HSE06@PBE gives a (010)-oriented orthorhombic ZnSiN$_2$ surface (space group #33) (thickness t = 6.3 Å) an ionization energy of 7.06 eV.
DFT (PBE) gives Bi$_2$NiPd (space group #164) a volume of 21.5 Å³ per atom.
HSE06@PBE predicts that LiNbO3-type ZnGeO3 (space group R3c) has a calculated band gap of 3.08 eV.
r2SCAN+D4 predicts that a two-dimensional structure of As$_2$Se$_3$ (space group #12) (number of layers: 1) has an electron affinity of 4.33 eV.
PW91 predicts that a slab model of the (100) surface of InAg (slab thickness of about 7 Å, indexed in the ordered cell, In atoms nearest the surface replaced with Sn) has a work function of 4.24 eV.
DFT (PBE) predicts that a (010)-oriented IrWO$_4$ surface (space group #65) (thickness t = 10.0 Å) (remark: doubtful: it includes the strain energy of another functional's geometry) has a surface energy of 0.91 J/m².
DFT (PBEsol) gives Sn substituting for Ge (site 2 of 2) in GeSi4 (space group Cm) (1 in 6) a substitution energy of 0.53 eV.
PET-MAD-S 1.6 (machine-learned potential) predicts that a neutral copper vacancy defect (7-fold site) in Cu$_3$Se$_2$ (space group #8) (supercell of 30 atoms, under copper-rich conditions) has a formation energy of 0.56 eV.
Measurements on Zn2MgO3 (alloy, P63mc) find a band gap of 3.99 eV (film, optical transmission). HSE06@PBE predicts that Zn$_2$MgO$_3$ (space group #36) has a calculated widest gap near the Fermi level of 3.280 eV and a calculated gap between filled and empty levels of 3.280 eV.
r2SCAN meta-GGA gives an indium dopant on a cadmium site (site 1 of 6) in Cd$_6$S$_5$Se (space group #8) (1 in every 18 substituted) a lattice constant a of 15.56 Å, a lattice constant b of 4.202 Å, a lattice constant c of 10.01 Å, a mean distance from the doped site to its 4 nearest neighbours of 2.603 Å and a change in volume per atom of 0.979 %.
WC gives a (010)-oriented Ge$_2$BiSbTe$_5$ surface (space group #8) (thickness t = 12.1 Å) a calculated smallest direct gap of 0.694 eV.
HSEsol gives a nitrogen dopant on an oxygen site (site 3 of 5) in In$_2$PO$_5$ (space group #2) (1 in every 20 substituted) (remark: doubtful) a calculated widest gap near the Fermi level of 1.249 eV.